| compound | symmetry | case | theory | remark | result | experiment |
|---|---|---|---|---|---|---|
| CuS2 (copper disulphide) | Pnnm | - | DFT (r2SCAN) | - | electron-phonon interaction constant λel-ph 0.42; percentage of the electron-phonon coupling constant λ from the three lowest branches 23 %; critical temperature for superconductivity 0.47 K; anisotropic superconducting transition temperature 0.58 K; superconducting transition temperature from the McMillan formula 0.53 K; Allen–Dynes Tc 0.54 K | CuS2 (Pa-3): electron–phonon coupling constant = 0.47 (by McMillan's formula, from Tc and the Debye temperature), superconducting temperature = 1.53 K |
| PbSb2O6-type CaSb2O6 | P-31m | at 300 K | DFT (r2SCAN) | - | median vg of heat-carrying phonons along the direction of lowest κ 1.8 km s⁻¹; median lifetime of heat-carrying phonons along the direction of lowest thermal conductivity 18 ps | - |
| PdPtS2 | Pmmm | p-type carriers | HSE06 with spin–orbit coupling | - | maximum PF/τ at 300 K 21 ×10¹⁰ W/(m K² s); maximum PF/τ at 600 K 60 ×10¹⁰ W/(m K² s); maximum PF/τ at 900 K 94 ×10¹⁰ W/(m K² s) | - |
| MgZn2Te3 | Cc | - | r2SCAN and r2SCAN+rVV10 | - | largest linear electro-optic coefficient 3.60 pm/V; largest EO figure of merit n³r 63.1 pm/V; max. EO figure of merit n³r/εr (εr parallel to the field) 6.82 pm/V | - |
| Sr2SiSe4 | Ama2 | - | r2SCAN+rVV10 and r2SCAN | - | frequency of the strongest IR mode 414 cm⁻¹; intensity of the strongest IR band 324 km/mol; sum of IR intensities 1672 km/mol; highest longitudinal-optic (LO) polar mode frequency 435 cm⁻¹ | - |
| beta-lithium iodate | - | - | DFT (r2SCAN) | - | mean on-site interatomic force constant (IFC) for Li 72 N/m; mean on-site interatomic force constant (IFC) for I 650 N/m; mean on-site interatomic force constant (IFC) for O 229 N/m | - |
| Lu2GeO5 | Pnma | - | DFT (r2SCAN) | without LO-TO splitting | top zone-centre optical mode 832 cm⁻¹ | - |
| K2NiF4-type caesium tetrachlorocadmate | I4/mmm | - | r2SCAN+rVV10 | - | average phonon frequency of the Cs atoms 55 cm⁻¹; average phonon frequency of the Cd atoms 108 cm⁻¹; average phonon frequency of the Cl atoms 136 cm⁻¹ | - |